Calculated properties

O$_{2}$Pb in Pnma by HSE → volume 13.1 Å³/atom; vs experiment: O2Pb (P42/mnm): volume 13.87 Å³/atom (diffraction)
Br$_{6}$HgKLa in P312, at a pressure of 1 GPa by TM → calculated smallest direct gap 2.502 eV
Al$_{2}$Ga$_{2}$NP$_{3}$ in C2 by GFN1-xTB (tight binding) → volume 19.3 Å³/atom
AlGaTa$_{6}$ in Pm$\bar{3}$ by MACE-MPA-0 (machine-learned potential) → shear modulus (Hill average) 75.26 GPa, Young's modulus (Hill average) 190.0 GPa, elastic constant C11 258.0 GPa, elastic constant C12 70.98 GPa, elastic constant C44 65.07 GPa, Poisson's ratio (Hill average) 0.262